{"compound": "corundum V2O3", "space_group": "R-3c", "system": "(0001) surface, 7.1 Å film", "method": "GGA-PBEsol", "remark": "doubtful", "WF [eV]": 3.51, "observed": "V2O3 (R-3c): work function 4.9 eV (average for clean surface)"}
{"compound": "CsCl-type CoFe", "system": "(110) surface, slab thickness = 15.8 Å", "method": "GGA-PBEsol", "magnetic moment [μB/atom]": 2.24}
{"compound": "AuCoSi₄", "space_group": "No. 166", "method": "GGA-PBE", "ΔHf [eV per atom]": -0.11}
{"compound": "AlN", "system": "(101̄0) surface, slab thickness = 10.8 Å", "method": "revTPSS", "IP [eV]": 5.66, "observed": "AlN (P63mc): ionisation energy 9.5 eV (air-exposed epitaxial film, unchanged after sputter and anneal, synchrotron ARUPS)"}
{"compound": "AlIn₃N₇Sc₃", "space_group": "No. 8", "system": "neutral Sc vacancy (site 2 of 3), 28-atom supercell, elemental reference states", "method": "SevenNet-0 (machine-learned potential)", "E_form [eV]": 6.45}
{"compound": "BeMgO₂", "space_group": "No. 156", "method": "RPBE", "calculated largest eigenvalue gap in the neighborhood of the Fermi level [eV]": 4.665, "calculated highest occupied to lowest unoccupied eigenvalue gap [eV]": 4.665}
{"compound": "In₂Li₃", "space_group": "No. 166", "method": "GGA-PBE", "mean density of states in a window of roughly ±0.4 eV centred on EF [states/eV per atom]": 0.219}
{"compound": "C₂Sr-I", "system": "(110) surface, slab thickness = 8.7 Å", "method": "r2SCAN+D3(BJ)", "surface energy γ [J/m²]": 0.50}
{"compound": "La4AlGa3O12", "space_group": "R-3", "method": "MACE-MPA-0 (machine-learned potential)", "Voigt–Reuss–Hill shear modulus [GPa]": 84.89, "aggregate Young's modulus Y (VRH) [GPa]": 219.4, "maximum zone-centre phonon frequency ω_max of the modelled cell [cm-1]": 674.3, "excess enthalpy over a mechanical mixture of R3̄c LaGaO₃ and R3̄c LaAlO₃ [meV/atom]": 3.650, "Voigt-Reuss-Hill Poisson ratio ν_VRH": 0.292, "longitudinal acoustic velocity (polycrystalline average) [km s⁻¹]": 6.490}
{"compound": "HfN₆Ti₄Zr", "space_group": "No. 12", "system": "(100) surface, slab thickness = 4.6 Å", "method": "GGA-PBEsol", "surface energy γ [J/m²]": 3.16}
{"compound": "GaGe₂Si", "space_group": "No. 1", "system": "neutral interstitial Ge, 32-atom supercell, elemental reference states", "method": "PET-OMat-S (machine-learned potential)", "remark": "doubtful: it relaxed to a cell whose proportions differ from the given one's by over 8%", "E_form [eV]": 0.52}
{"compound": "GeMoSi", "space_group": "No. 107", "system": "neutral O interstitial defect, 27-atom supercell, elemental reference states", "method": "GGA-PBEsol", "E_form [eV]": 0.28}
{"compound": "O₅Ta₂", "space_group": "No. 65", "system": "(010) surface, slab thickness = 6.5 Å", "method": "WC", "IP [eV]": 5.67}
{"compound": "CdHgMgO₃", "space_group": "No. 8", "method": "SevenNet-0+D3(BJ) (machine-learned potential)", "bulk modulus [GPa]": 98}
{"compound": "AlNbO₄", "space_group": "No. 30", "system": "(010) surface, slab thickness = 9.2 Å", "method": "HSEsol", "IP [eV]": 8.45}
{"compound": "Bi₂O₂Se", "space_group": "No. 139", "method": "GGA-PBEsol", "lattice parameter along the a axis [Å]": 3.877, "c-axis length [Å]": 12.15, "observed": "a = 3.88, c = 12.16 Å (tetragonal layered)"}
{"compound": "BAs", "space_group": "Fmm2", "system": "sheet, 4 layers", "method": "HSE", "calculated min. direct gap [eV]": 0.891, "observed": "bulk BAs (F-43m): smallest direct gap 4.12 eV (298 K, ellipsometry)"}
{"compound": "beta-Mg₂Si", "system": "Al-on-Mg substitution, 1-in-32 replacement", "method": "GGA-PBEsol", "remark": "doubtful", "substitution energy [eV]": 0.61}
{"compound": "Co2GeSi", "space_group": "P21", "system": "(001) surface, 4.5 Å film", "method": "AM05", "calculated band gap [eV]": 0.00}
{"compound": "MgSn", "space_group": "No. 59", "system": "(100) surface, slab thickness = 7.1 Å", "method": "LDA", "WF [eV]": 4.64}
{"compound": "La₂LuO₆Sc", "space_group": "No. 6", "method": "GGA-PBEsol", "remark": "doubtful: the cell and its end members may not have kept one structure", "excess enthalpy over a mechanical mixture of P21/m LaLuO₃ and P21/m LaScO₃ [meV/atom]": 24.09}
{"compound": "BaCd₂Sb₂", "space_group": "No. 164", "system": "neutral Ba vacancy, 30-atom supercell, elemental reference states", "method": "GGA-PBEsol", "remark": "doubtful: it includes the strain energy of another functional's geometry", "E_form [eV]": 4.07}
{"compound": "L10 AuCu", "method": "PET-OMAD-S (machine-learned potential)", "average volume per atom [Å³ per atom]": 14.2, "observed": "volume 14.39 Å³/atom (diffraction)"}
{"compound": "B₂FeW₂", "space_group": "No. 71", "system": "(100) surface, slab thickness = 6.3 Å", "method": "GGA-PBE", "remark": "doubtful", "surface energy γ [J/m²]": 4.19}